Neutral antisite copper on the aluminum sublattice in 3R-AlCuO2 (28-atom supercell at +0.8% (0001) epitaxial strain) was studied in GGA-PBEsol, where its average displacement of first-nearest-neighbor atoms away from the defect site equals 0.097 Å and its displacement d_max of the most displaced host atom equals 0.098 Å. Within GGA-PBEsol, the (11-20) surface of CdHgS2 [R3m] (8.4 Å film) is found to have a VBM depth below vacuum of 5.85 eV. Within GGA-PBE, the (110) surface of PbLi2Sn [Fm-3m] (5.0 Å film) is found to have a workfunction of 3.30 eV. A neutral oxygen vacancy defect (site 2 of 2) in h-WO3 [P6/mmm] (simulation box of 24 atoms) was studied in GGA-PBE, where its calculated largest E_g near the Fermi energy equals 0.874 eV and its calculated HOMO-LUMO energy gap ΔE_HL equals 0.000 eV. In experiments on WO3 (hexagonal, P6/mmm), the band gap is 2.74 eV (nanostructure, UV-vis diffuse reflectance). Within r²SCAN, a neutral platinum self-interstitial in Ni3PtGe2Si2 [Pm] (simulation box of 32 atoms) is found to have an electronic density of states near the Fermi level (within about 0.4 eV) of 0.296 states/eV per atom. Within rev-vdW-DF2, a sheet of 3R-MoS2 [R3m] (3 layers) (remark: doubtful) is found to have an effective mass of electrons of 0.76 m_e. The (001) surface of InSc2N3 [Immm] (t_film = 9.6 Å) was studied in GGA-PBEsol, where its average nearest-neighbor distance ⟨d_NN⟩ equals 2.140 Å, its vertical distance between the film's topmost and bottommost nuclei equals 8.053 Å and its shortest nearest-neighbor distance equals 2.110 Å. The (110) surface of CsCl-type MnV (t_film = 4.0 Å) was studied in GGA-PBEsol (remark: doubtful), where its electronic density of states near the Fermi level (within about 0.2 eV) equals 1.248 states/eV per atom. A two-dimensional structure of BiSbSeTe2 [R3m] (3L) was studied in PBE+D3 (remark: doubtful), where its conduction band minimum below the vacuum level equals 4.63 eV. Within GGA-PBEsol, substitutional selenium on the nitrogen site in ZrHfN2 [P-6m2] (12.5% Se doping) is found to have an electronic density of states near the Fermi level (within about 0.4 eV) of 0.288 states/eV per atom. Substitutional arsenic on the phosphorus site in B3 AlP (sublattice concentration 1/16) was studied in SevenNet-l3i5 (machine-learned potential), where its substitution energy equals 0.28 eV. The (010) surface of In3AlSc2N6 [C2/m] (t_film = 4.8 Å) was studied in GGA-PBE, where its calculated bandgap energy equals 0.00 eV. Within vdW-DF-cx, the (100) surface of ZnMg4S5 [C2/m] (t_film = 5.3 Å) (remark: doubtful: it includes the strain energy of another functional's geometry) is found to have a surface formation energy of 1.39 J m-2. The (11-20) surface of AgLi3PCl [R3m] (t_film = 14.2 Å) was studied in HSE06@PBE, where its calculated minimum vertical band gap equals 2.329 eV. The (100) surface of rutile VO2 (t_film = 11.3 Å) was studied in GGA-PBEsol, where its electronic density of states near the Fermi level (within about 0.2 eV) equals 0.479 states/eV per atom, its spin polarization near the Fermi level equals 78.96 % and its maximum local spin moment equals 1.265 μB. A neutral zirconium vacancy defect in ZrHfO4 [I41/a] (simulation box of 24 atoms) was studied in GGA-PBE, where its average displacement of first-nearest-neighbor atoms away from the defect site equals 0.134 Å and its displacement d_max of the most displaced host atom equals 0.187 Å. Within GGA-PBE, the (100) surface of WMoN2 [Imm2] (7.1 Å film) is found to have an electronic density of states near the Fermi level (within about 0.2 eV) of 0.644 states/eV per atom. Within rev-vdW-DF2, the (100) surface of YSc2In2N5 [C2/m] (9.5 Å film) is found to have a surface formation energy of 2.26 J m-2. Within PBEsol+D3(BJ), the (110) surface of CaSrPBr [P4/mmm] (t_film = 12.3 Å) is found to have a VBM depth below vacuum of 3.31 eV. Within r2SCAN+rVV10, a sheet of BiSbTe3 [R3m] (2 layers) (remark: doubtful) is found to have a VBM depth below vacuum of 5.00 eV. Within PBEsol+U, SnTiGe4Si2O16 [Pmm2] (remark: doubtful: it includes the strain energy of another functional's geometry) is found to have an alloy formation enthalpy from the Pmmn parent compounds SnGe2SiO8 and TiGe2SiO8 of 3.195 meV/atom. In3PSb2 [Imm2] was studied in PET-MAD-S 1.6+D3(BJ) (machine-learned potential), where its V/N equals 31.0 A^3/atom. Sr2SeS [P4/mmm] was studied in MACE-MPA-0+D3(BJ) (machine-learned potential), where its alloy formation enthalpy from the Fm-3m parent compounds SrS and SrSe equals 15.53 meV/atom. VTiO4 [Cmmm] was studied in LDA, where its V/N equals 9.7 A^3/atom. The (010) surface of Zn2CdMgO4 [Amm2] (t_film = 8.0 Å) was studied in HSEsol, where its VBM depth below vacuum equals 5.62 eV. Within MACE-MPA-0 (machine-learned potential), substitutional cadmium on the aluminum site in AlWNbC [P63mc] (sublattice concentration 1/8) is found to have a substitution energy of 1.15 eV. Within GGA-PBE, a neutral platinum vacancy defect in NiPtIr2Si4 [Pm] (32-atom cell, μ_i = μ_i(pure element)) is found to have a defect formation energy of 2.75 eV. Within HSE, the (001) surface of InI [Cmcm] (14.1 Å film) is found to have a conduction band minimum below the vacuum level of 3.36 eV. Within PET-MAD-S 1.6 (machine-learned potential), GaBAs2 [Pmn21] is found to have a V/N of 17.7 A^3/atom. A two-dimensional structure of PtSnS4 [P2/m] (3L) was studied in r2SCAN+rVV10+SOC, where its effective mass of electrons equals 0.66 m_e. The (010) surface of HgCdMgTe3 [Imm2] (t_film = 9.2 Å) was studied in r²SCAN, where its conduction band minimum below the vacuum level equals 3.90 eV. Sn4Ge3 [C2/m] was studied in GGA-PBEsol, where its V/N equals 24.1 A^3/atom.